Computed values

We ran RPA@r2SCAN on Ta2Te [P4/nmm] and found that its formation energy is -0.25 eV/atom.

We ran r²SCAN on YLu3Zr2P6 [Amm2] and found that its formation energy is -1.72 eV/atom.

We ran HSE on LiNiTe2 [R-3m] (remark: doubtful: it includes the strain energy of another functional's geometry) and found that its formation energy is -0.44 eV/atom.

When Y3PdCu2 [P4/mmm] is calculated with PET-MAD-S 1.6 (machine-learned potential), the formation energy is -0.46 eV/atom.

In the lab, SnTe (NaCl structure (B1), Fm-3m) shows a formation enthalpy of -61.2 kJ/mol, or -0.317 eV/atom (298 K). We ran r2SCAN+rVV10 on SnTe [Cmc2_1] and found that its formation energy is -0.26 eV/atom.

We ran GGA-PBEsol on CdHfN2 [R-3m] and found that its formation energy is -0.90 eV/atom.

We ran HSE on VIrGe [F-43m] and found that its formation energy is -0.66 eV/atom.

When CaZnO2 [R-3m] is calculated with HSE, the formation energy is -2.12 eV/atom.

Measurements on TiRu (Pm-3m) find a formation enthalpy of -0.7981 eV/atom (calorimetry). We ran RPA@PBEsol on B2 TiRu [Pm-3m] (remark: doubtful: it includes the strain energy of another functional's geometry) and found that its formation energy is -0.78 eV/atom.

When Ta3Cd [Cmmm] is calculated with HSE (remark: doubtful: it includes the strain energy of another functional's geometry), the formation energy is 0.09 eV/atom.

When Cu9Sn2Rh [Immm] is calculated with AM05, the formation energy is 0.04 eV/atom.

When Sn3S2Se2Te2 [P3m1] is calculated with r2SCAN+rVV10, the formation energy is -0.34 eV/atom.

We ran rMS-RPBEl on CaYZn [I4mm] and found that its formation energy is -0.16 eV/atom.

We ran optB88-vdW on LaNi2Mg [R-3m] and found that its formation energy is -0.32 eV/atom.

We ran GGA-PBEsol on NaBiS2 [R3m] and found that its formation energy is -0.74 eV/atom.

When MgZn3S3Se [Amm2] is calculated with optB88-vdW, the formation energy is -1.07 eV/atom.